DFT results

In experiments on Al2O3 (R-3c), the volume is 8.47 Å³/atom (diffraction). rigid-ion Morse (force field) gives alumina (Al₂O₃) (space group R3̄) a volume per atom of 9 Å³ per atom. PBE gives Al5GaSb6 (space group Cm) a volume per atom of 30 Å³ per atom. PET-OMat-S (machine-learned potential) gives MnFeCoNi (space group Pmm2) a volume per atom of 11 Å³ per atom. PBEsol predicts that Ba₄Y₂ScInSe₁₀ (space group Cm) has a volume per atom of 28 Å³ per atom. BLYP+D3 gives CsSbO₂ (space group C2/c) (remark: doubtful: it relaxed to a cell whose proportions differ from the given one's by over 8%) a volume per atom of 26 Å³ per atom. PBEsol predicts that Cs4NaAgTa2S8 (space group F222) has a volume per atom of 33 Å³ per atom. LDA predicts that CaZnBiF (space group P4/nmm) has a volume per atom of 20 Å³ per atom. Experimentally, CoGa3 (P42/mnm) has a volume of 15.33 Å³/atom (diffraction). PBEsol gives CoGa3 (space group P42/mnm) a volume per atom of 15 Å³ per atom. r2SCAN predicts that TiSn₃S₄Te₄ (space group C2/m) has a volume per atom of 28 Å³ per atom. PET-MAD-S 1.6 (machine-learned potential) predicts that ordered Mg₂Si₀.₇₅Ge₀.₂₅ (space group Pm3̄m) has a volume per atom of 21 Å³ per atom. PET-OMat-S (machine-learned potential) gives Sc2InGaN4 (space group Pmm2) a volume per atom of 12 Å³ per atom. PBEsol predicts that ordered Al₀.₅Ga₀.₅Sb (space group P4̄m2) has a volume per atom of 29 Å³ per atom. PET-OMAD-S (machine-learned potential) gives Ti6BGa2 (space group P-62m) a volume per atom of 15 Å³ per atom. PBEsol predicts that Ga3AsSb2 (space group P3m1) has a volume per atom of 27 Å³ per atom. SevenNet-l3i5 (machine-learned potential) predicts that NaLi3B4O8 (space group P1) has a volume per atom of 11 Å³ per atom. Measurements on K2AgAs (C2221) find a volume of 29.86 Å³/atom (diffraction). revPBE predicts that K₂AgAs (space group Cmcm) has a volume per atom of 32 Å³ per atom. SevenNet-0+D3(BJ) (machine-learned potential) predicts that ScInGeSiO₇ (space group P1) has a volume per atom of 12 Å³ per atom. PBEsol predicts that In₂Ga₂AlP₅ (space group Imm2) has a volume per atom of 22 Å³ per atom. SevenNet-l3i5+D3(BJ) (machine-learned potential) gives H8AsPF2 (space group Cm) a volume per atom of 21 Å³ per atom. Experimentally, CdS (F-43m) has a volume of 24.81 Å³/atom (diffraction). PBE gives zinc-blende CdS (space group F-43m) a volume per atom of 26 Å³ per atom. PET-OMat-S (machine-learned potential) gives MoCoSi (space group F4̄3m) a volume per atom of 14 Å³ per atom. Experiment gives GeTe (Fm-3m) a volume of 26.81 Å³/atom (diffraction). MACE-MPA-0 (machine-learned potential) predicts that cubic germanium telluride (space group Fm3̄m) has a volume per atom of 27 Å³ per atom. LDA gives KRbSn₂O₃ (space group R3̄m) a volume per atom of 21 Å³ per atom. In experiments on CoAs (Pnma), the volume is 13.52 Å³/atom (diffraction). PBE gives CoAs (space group Pnma) a volume per atom of 13 Å³ per atom. LDA gives B₄AsN₃ (space group P4̄3m) a volume per atom of 7 Å³ per atom. GFN1-xTB (tight binding) gives Ga₃AlP₃Sb (space group Pmm2) a volume per atom of 24 Å³ per atom. PBEsol gives SrPbF4 (space group R-3m) a volume per atom of 17 Å³ per atom. PBEsol gives ordered W₀.₅Mo₁.₅N (space group Imm2) a volume per atom of 12 Å³ per atom. Measurements on Lu2Zn17 (R-3m) find a volume of 15.85 Å³/atom (diffraction). PET-OMat-S (machine-learned potential) gives Lu2Zn17 (space group R-3m) a volume per atom of 16 Å³ per atom. MACE-MPA-0 (machine-learned potential) gives InGaAsSb (space group R3m) a volume per atom of 30 Å³ per atom. PBE predicts that ScGaS₃ (space group R3c) has a volume per atom of 20 Å³ per atom. SevenNet-0 (machine-learned potential) predicts that NbVAsP (space group Imm2) has a volume per atom of 16 Å³ per atom.